According to WC, Ga₂ZnSiP₄ (space group I4̄2m) has a heat of formation of -0.3 eV per atom.

According to BEEF-vdW, Sn3SSe3Te2 (space group P3m1) (on the lattice of Zr3SSe3Te2) has a D(E) averaged from about 0.2 eV below to about 0.2 eV above EF of 0.332 states/eV per atom.

As measured, CoAs2 (P21/c) has a = 5.911, b = 5.868, c = 5.959 Å (powder, on the paper's own axes) and a density of 7.479 g/cm³ (monoclinic, 300 K). At the r2SCAN meta-GGA level, clinosafflorite (CoAs₂) shows a unit-cell parameter a of 5.886 Å, a b of 5.844 Å, a c of 5.935 Å, a density ρ of 7.548 g cm⁻³, a mean nearest-neighbor separation of 2.325 Å and a conventional-cell β of 115.9 degrees.

At the r2SCAN meta-GGA level, Cd3SeTe2 (space group P3m1) shows a unit-cell parameter a of 4.539 Å, a c of 11.11 Å, a density ρ of 5.624 g cm⁻³ and a mean nearest-neighbor separation of 2.746 Å.

At the Stillinger-Weber (force field) level, Hg₅S₃Te₂ (space group Imm2) (remark: without LO-TO splitting) shows a highest phonon wavenumber at q = 0 (without LO–TO splitting) of 341 cm-1.

At the EAM (force field) level, AuAgCu (space group I4mm) (remark: without LO-TO splitting) shows a highest phonon wavenumber at q = 0 (without LO–TO splitting) of 183 cm-1.

At the DFT (PBEsol) level, Li2CdSnBr6 (space group R3) (+1.5% biaxial strain in the (10-10) plane) (remark: without LO-TO splitting) shows a highest phonon wavenumber at q = 0 (without LO–TO splitting) of 235 cm-1.

At the r2SCAN meta-GGA level, HgLuOS (space group Cmme) shows a heat of formation of -1.9 eV per atom.